Calculated properties

When xenotime-type scandium(III) phosphate is calculated with PBE0 (remark: the highest polar mode's), the long-wavelength transverse optical (TO) phonon frequency is 1091 cm-1. Measurements on BiB3O6 (C2) find a = 7.12, b = 4.995, c = 6.508 Å (four-circle X-ray diffraction, on the paper's own axes). When BIBO (BIBO) is calculated with r2SCAN+rVV10, the cell parameter a is 7.240 Å, the b-axis lattice constant is 4.765 Å, the c-axis lattice parameter is 6.475 Å and the interaxial angle β is 104.70 degrees. In the lab, Fe2B (I4/mcm) shows a saturation moment per atom of 1.27 μB (CuAl2 type). When tetragonal Fe2B (space group I4/mcm) is calculated with r2SCAN, the magnetic moment is 1.55 μ_B/atom. Experimentally, B6P (R-3m) has a = 5.984, c = 11.85 Å (boron carbide type, 300 K, X-ray diffraction). We ran vdW-DF2 on boron subphosphide (B₆P) (space group R3̄m) and found that its cell parameter a is 6.031 Å and its c-axis lattice parameter is 11.931 Å. Experiment gives RbAuI3 (C2/m) a volume of 40.85 Å³/atom (295 K, diffraction). We ran rVV10 on RbAuI₃ (space group C2/m) and found that its volume per atom is 40.9 A^3/atom. When BaAl₄Se₇ (space group Pc) is calculated with LDA, the cell parameter a is 7.547 Å, the b-axis lattice constant is 6.422 Å, the c-axis lattice parameter is 14.439 Å and the interaxial angle β is 121.33 degrees. Experimentally, PrAlO3 (R-3c) has a = 5.35, c = 13.047 Å (diffraction). We ran HSE06 on praseodymium orthoaluminate (PrAlO₃) (space group R3̄c) and found that its cell parameter a is 5.346 Å and its c-axis lattice parameter is 12.962 Å. As measured, W (Im-3m) has a longitudinal speed of sound of 5.2 km/s (298 K), a transverse speed of sound of 2.89 km/s (298 K, annealed) and a Debye temperature of 383 K (A2). We ran OFR2 on bcc wolfram and found that its P-wave velocity is 5.25 km s⁻¹, its speed of sound (shear) is 2.85 km s⁻¹ and its Debye temperature is 378 K. Experiment gives Ni3Al (Pm-3m) a saturation moment per atom of 0.0575 μB (L12). We ran PBEsol on γ′-Ni3Al (space group Pm-3m) and found that its magnetic moment is 0.18 μ_B/atom. Measurements on Zn2GeO4 (R-3) find a volume of 13.41 Å³/atom (diffraction). When phenacite-type zinc orthogermanate is calculated with r2SCAN, the volume per atom is 13.3 A^3/atom. As measured, Ag2Te (P21/c) has an electronic permittivity of 16 (α, monoclinic). We ran BLYP on beta-disilver telluride (remark: it relaxed far from the starting structure) and found that its ε∞ is 3.20. Experiment gives NbPt3 (P21/m) b = 5.537 Å (on the paper's own axes). We ran optB88-vdW on NbPt3 (space group P21/m) and found that its cell parameter a is 4.935 Å, its b-axis lattice constant is 5.609 Å, its c-axis lattice parameter is 9.409 Å and its interaxial angle β is 100.64 degrees. When cubic Laves phase LaPt₂ is calculated with HSE06+D3, the magnetic moment is 0.00 μ_B/atom. When Mg10Si3O14(OH)4 (space group Pnn2) is calculated with revPBE, the calculated minimum direct band gap is 4.85 eV. When TlCr₅Se₈ (space group C2/m) is calculated with r2SCAN+D3 (remark: D3 may have made this false), the spin magnetic moment μS on the chromium atom is 2.92 μB. Experiment gives Pb2VO2(SeO3)2Cl (monoclinic) a band gap of 2.41 eV. When Pb₂VO₂(SeO₃)₂Cl (space group P2₁) is calculated with B3LYP, the calculated VBM–CBM gap is 3.16 eV. Measurements on BAs (F-43m) find a bulk modulus of 142 GPa (cubic, single crystal). We ran r2SCAN+D3 on c-boron monoarsenide and found that its bulk modulus B0 is 144 GPa. Experiment gives ScB2 (P6/mmm) a formation enthalpy of -307 kJ/mol, or -1.061 eV/atom (AlB2 type, solution calorimetry). When AlB2-type scandium diboride is calculated with optB86b-vdW, the E_form is -0.91 eV atom⁻¹. We ran PBE+D3 on CdI2-type vanadous chloride (remark: in its own antiferromagnetic order) and found that its magnetic moment is 0.00 μ_B/atom. When Na2SrGeS4 (space group R3c) is calculated with r2SCAN+D4, the E_form is -1.39 eV atom⁻¹. Measurements on TiMn2 (P63/mmc) find a formation enthalpy of -87 kJ/mol (give or take 0.023, at 298 K, by drop calorimetry). When C14 TiMn₂ is calculated with PBE, the E_form is -0.27 eV atom⁻¹. As measured, CdCO3 (R-3c) has a bulk modulus of 97 GPa. We ran r2SCAN+rVV10, Reuss's bound, as under hydrostatic pressure on calcite-type cadmium(II) carbonate and found that its bulk modulus B0 is 104 GPa. When CsCeCdSe₃ (space group Cmcm) is calculated with PBE0, the E_form is -1.63 eV atom⁻¹. Experiment gives MgTiO3 (R-3) a formation enthalpy of -1570 kJ/mol (298 K, Kubaschewski's thermochemical tables). We ran PBE0 on geikielite (MgTiO3) (space group R-3) and found that its E_form is -3.11 eV atom⁻¹.